## C2HfSiTa2 [#164], at 5 GPa
DFT-PBEsol results
atomic volume: 13.0 A^3/atom

## antifluorite Be2C, -1.5% [111] uniaxial strain
DFT-PBEsol results
atomic volume: 6.6 A^3/atom
experiment: unstrained Be2C (Fm-3m): volume 6.77 Å³/atom (diffraction)

## Sn2GePb [P3m1], -2% uniaxial strain along [0001]
rev-vdW-DF2 results
atomic volume: 34.8 A^3/atom

## La2LuO6Y [#156], (0001) biaxial strain, ε = -3%
DFT-PBE results
atomic volume: 14.5 A^3/atom

## Li5O5Ta [#12], -0.75% [100] uniaxial strain
vdW-DF-cx results
atomic volume: 9.9 A^3/atom

## Na2H2AsI [Pm]
DFT-PBEsol results
atomic volume: 20.3 A^3/atom

## GeO2 [#119]
DFT-PBE results
atomic volume: 17.7 A^3/atom
experiment: GeO2 (P42/mnm): volume 9.26 Å³/atom (diffraction)

## Ba2N4ScV [#99]
PET-OMAD-S (machine-learned potential) results
atomic volume: 15.9 A^3/atom

## F6SnTl2 [#164]
DFT-PBEsol results
atomic volume: 16.7 A^3/atom

## CCsNS [#62], (001) biaxial strain, ε = +0.5%
DFT-PBEsol results
atomic volume: 25.7 A^3/atom
experiment: unstrained CCsNS (Pnma): volume 26.31 Å³/atom (diffraction)

## Ge4Se3Te [Pm]
rev-vdW-DF2 results
atomic volume: 24.7 A^3/atom

## CNTa2W2 [#10], -0.75% [100] uniaxial strain
DFT-PBEsol results
atomic volume: 12.8 A^3/atom

## Cu2GaO8Sc3 [#166], (11-20) biaxial strain, ε = -3%
DFT-PBE results
atomic volume: 11.5 A^3/atom

## Heusler Co2MnTi
DFT (LDA) results
atomic volume: 11.4 A^3/atom

## Pb2SSe [R-3m]
PET-OMat-S (machine-learned potential) results
atomic volume: 28.5 A^3/atom

## GaAl2 [I4/mmm]
PET-OMAD-S (machine-learned potential) results
atomic volume: 16.5 A^3/atom